Q: What does LDA give for Pt2NiCu9 in P4/mmm, #123 ((110) biaxial strain, ε = -1%)?
A: The volume is 11.5 Å³ per atom.

Q: What does SevenNet-l3i5 (machine-learned potential) give for Cs2AgSbBr6 double perovskite in Fm-3m?
A: The volume is 36.7 Å³ per atom.

Task: estimate the PBEsol result for Cs2TlInBr6 in Fm-3m, #225 (under 1.5 GPa pressure).
Answer: volume 35.4 Å³ per atom

Q: What does PBEsol give for ordered In0.25Ga0.25Al0.5P in P3m1, #156?
A: The volume is 21.5 Å³ per atom.

Q: What does PBE+D2 give for Mg2CdZnSe4 in P4mm?
A: The volume is 20.6 Å³ per atom.

Q: What does GFN1-xTB (tight binding) give for zirconium diselenide in P2_1/c, #14?
A: The volume is 23.3 Å³ per atom.

Q: What does PBEsol give for TaCr2 in P6_3/mmc, #194 (under 15 GPa pressure)?
A: The volume is 12.8 Å³ per atom.
In the lab, TaCr2 (P63/mmc) at ambient pressure shows a volume of 14.11 Å³/atom (diffraction).

Q: What does PBEsol give for ordered Zr0.5Ti0.5O2 in P-4m2, #115?
A: The volume is 10.4 Å³ per atom.

Q: What does PET-OMAD-S (machine-learned potential) give for wurtzite cadmium sulphide (-2.4% [0001] uniaxial strain)?
A: The volume is 24.5 Å³ per atom.
Experiment gives unstrained CdS (P63mc) a volume of 25.12 Å³/atom (diffraction).

Q: What does PBEsol give for Hf3Ru3BiAsP in P-6, #174?
A: The volume is 16.7 Å³ per atom.

Task: estimate the PET-OMAD-S (machine-learned potential) result for tungsten trisulfide in Pm-3m, #221 ((111) biaxial strain, ε = +2.4%).
Answer: volume 25.3 Å³ per atom

Q: What does PBE+U give for Li3Cr2SbO6 in C2/m, #12?
A: The volume is 10.6 Å³ per atom.

Q: What does PBEsol give for RuCo4Ni2 in Cm, #8?
A: The volume is 10.8 Å³ per atom.

Q: What does PET-OMAD-S (machine-learned potential) give for hexagonal close-packed thallium?
A: The volume is 28.5 Å³ per atom.
Experimentally, Tl (P63/mmc) has a volume of 28.04 Å³/atom (5 K, diffraction).

Task: estimate the SevenNet-l3i5 (machine-learned potential) result for rock salt calcium selenide.
Answer: volume 26.6 Å³ per atom

Q: What does r²SCAN give for ordered InSb0.5As0.5 in P-4m2, #115 (P-4m2 configuration, 33% heteroatomic pairs)?
A: The volume is 31.8 Å³ per atom.

Q: What does PBE give for In2Al2O3S3 in R3, #146 (under 15 GPa pressure)?
A: The volume is 13.3 Å³ per atom.

Q: What does r²SCAN give for Heusler NbRu2Al (under 1.5 GPa pressure)?
A: The volume is 14.5 Å³ per atom.
Measurements on NbRu2Al (Fm-3m) at ambient pressure find a volume of 14.43 Å³/atom (diffraction).

Task: estimate the PBEsol result for yttrium in Fm-3m, #225 (under 6 GPa pressure).
Answer: volume 27.3 Å³ per atom
Measurements on Y (P63/mmc) at ambient pressure find a volume of 33.18 Å³/atom (diffraction).

Task: estimate the PET-MAD-S 1.6 (machine-learned potential) result for InAl2As3 in P3m1, #156.
Answer: volume 24.7 Å³ per atom

Task: estimate the LDA result for YIn3N4 in Pm-3m.
Answer: volume 12.9 Å³ per atom

Task: estimate the PBEsol result for TiNb2TaO8 in Pm (+0.8% biaxial strain in the (010) plane).
Answer: volume 11.5 Å³ per atom

Q: What does GFN1-xTB (tight binding) give for NiCo3Si8 in R-3m (at 4 GPa)?
A: The volume is 13.6 Å³ per atom.

Q: What does bond-order (force field) give for ordered CdSe0.5Te0.5 in R3m, #160 ((0001) biaxial strain, ε = +2%)?
A: The volume is 31.4 Å³ per atom.

Q: What does GFN1-xTB (tight binding) give for ScB7N8 in Cm, #8?
A: The volume is 9.1 Å³ per atom.

Task: estimate the PBEsol result for trinickel silicide in Pm-3m, #221.
Answer: volume 10.4 Å³ per atom

Q: What does PBEsol give for CaMg2PBi in P3m1 (+2.4% biaxial strain in the (11-20) plane)?
A: The volume is 25.9 Å³ per atom.

Q: What does SevenNet-0+D3(BJ) (machine-learned potential) give for BiSb3SeTe5 in Cm, #8?
A: The volume is 31.0 Å³ per atom.

Task: estimate the PET-OMat-S (machine-learned potential) result for ordered Ga0.5Al0.5N in Cm, #8 ((100) biaxial strain, ε = +2%).
Answer: volume 11.5 Å³ per atom

Task: estimate the r²SCAN result for GaBP2 in P-4m2.
Answer: volume 15.8 Å³ per atom

Task: estimate the PBEsol result for Bi2TiAlO6 in Amm2, #38 (+2% [010] uniaxial strain).
Answer: volume 11.9 Å³ per atom

Task: estimate the PBE+D3(BJ) result for ordered W0.75Mo0.25Te2 in Pm, #6.
Answer: volume 24.6 Å³ per atom